formula, space group, system, experiment, functional, remark, result
Mg3ZnO4, P-6m2, +2% uniaxial strain along [11-20], -, PET-OMAD-S (machine-learned potential), -, strain-induced change in total energy 1.093 meV per atom; longitudinal stress in uniaxial tension (+) or compression (−) 1.580 GPa
tetragonal NiCoRh4La2B2, I4/mmm, -, -, r²SCAN, -, theoretical density 9.284 g/cm^3; mean NN distance 2.256 angstrom; lattice constant a 6.027 angstrom; lattice parameter c 8.162 angstrom; Co-site bond length averaged over the 2 nearest neighbours 2.029 angstrom
monoclinic SnInAg10, C2/m, (001) in-plane biaxial strain of -1.5%, -, HSE, doubtful, strain-induced change in total energy 0.886 meV per atom
Ti6HfSiC4, P-6m2, on the lattice of Ti6AlSiC4, -, DFT-LDA, -, density of states within about 0.4 eV of the Fermi energy 0.422 states/eV per atom
orthorhombic In2Al2NAsSb2, Fmm2, -, -, GGA-PBEsol, -, formation energy -0.1 eV/atom
Hf3Sn, Pm-3n, -, -, GGA-PBEsol, -, bulk modulus K 118 GPa
orthorhombic ZnMgBaSe3, Cmcm, -, -, DFT-LDA, -, hole eff. mass (directional harmonic avg.) 0.417 m0
cubic GaInMn6C2, Fm-3m, -, -, r²SCAN, -, net spin moment 2.0 μB/atom
triclinic NTe2O, P-1, -, -, GGA-PBEsol, doubtful: it includes the strain energy of another functional's geometry, formation energy 0.2 eV/atom
NbAuLi, Cmme, at 12 GPa, -, HSE, -, V/N 14 Å3/atom
trigonal HfTa2Si2C5, P3m1, -, -, PET-MAD-S 1.6 (machine-learned potential), -, formation energy -0.2 eV/atom
trigonal Bi2Be2LiK, P-3m1, -, -, HSE, -, calculated Eg 1.0 eV
Ti4SiSn, C2/m, on the lattice of Ti4AlSn, -, HSE12s, -, calculated Eg 0.0 eV
tetragonal ZnAgCa2, P4/mmm, -, -, GGA-PBEsol, -, bulk modulus K 40 GPa
orthorhombic TaMo2Si3, Amm2, -, -, r²SCAN+SOC, -, V/N 15 Å3/atom
Si4GeSn3, Cm, -, -, SevenNet-l3i5 (machine-learned potential), -, arithmetic mean of the Voigt and Reuss shear moduli 25.83 GPa; Young's modulus (Voigt–Reuss–Hill average) 68.23 GPa; Poisson's ratio νH in the Hill approximation 0.321; HV (empirical estimate) 3.900 GPa; polycrystalline longitudinal elastic wave velocity vl 4.752 km s⁻¹; polycrystalline transverse sound velocity 2.441 km s⁻¹
tetragonal AuCs5Cl4, I4/mmm, -, -, r²SCAN, without LO-TO splitting, highest optical phonon frequency at Γ 135 1/cm
orthorhombic TaBa2ScO6, Amm2, -, "TaBa2ScO6 (Fm-3m): band gap = 4.66 eV (powder, diffuse reflectance)", HSE, -, calculated Eg 2.8 eV
TaNbZn, P4/nmm, -, -, GGA-PBEsol, -, formation energy 0.1 eV/atom
GaBNP, Pmc21, -3.6% uniaxial strain along [100], -, r²SCAN, -, lattice constant a 3.115 angstrom; cell length b 5.727 angstrom; lattice parameter c 5.170 angstrom; theoretical density 4.519 g/cm^3; mean NN distance 1.786 angstrom; d_min(B–first shell) 1.606 angstrom
monoclinic La4Se3SCl4, Pm, -, -, SevenNet-l3i5 (machine-learned potential), -, arithmetic mean of the Voigt and Reuss shear moduli 22.49 GPa; Young's modulus (Voigt–Reuss–Hill average) 59.91 GPa; highest phonon frequency at q = 0 for the cell used in the calculation 225.7 1/cm; mixing energy relative to LaSeCl and LaSCl in the Pnma structure 2.687 meV per atom; Poisson's ratio νH in the Hill approximation 0.332; polycrystalline longitudinal elastic wave velocity vl 4.103 km s⁻¹
tetragonal BiGd2O2, I4/mmm, +0.5% axial strain in the [001] direction, -, r²SCAN, -, density of states within about 0.2 eV of the Fermi energy 0.127 states/eV per atom; spin polarization near the Fermi level -3.29 %; largest local spin magnetic moment μ_spin 6.914 μ_B; strain-induced change in total energy 0.148 meV per atom; longitudinal stress in uniaxial tension (+) or compression (−) 0.482 GPa
tetragonal AuAg9, P4/mmm, -, -, PET-OMat-S (machine-learned potential), -, elastic stiffness constant C44 33.87 GPa; Poisson's ratio νH in the Hill approximation 0.390; polycrystalline longitudinal elastic wave velocity vl 3.327 km s⁻¹; polycrystalline transverse sound velocity 1.411 km s⁻¹; ΘD (elastic) 181.7 K
orthorhombic NbYO4, Cmcm, -, NbYO4 (C2/c): band gap = 4.1 eV, vdW-DF-C09, -, calculated Eg 4.2 eV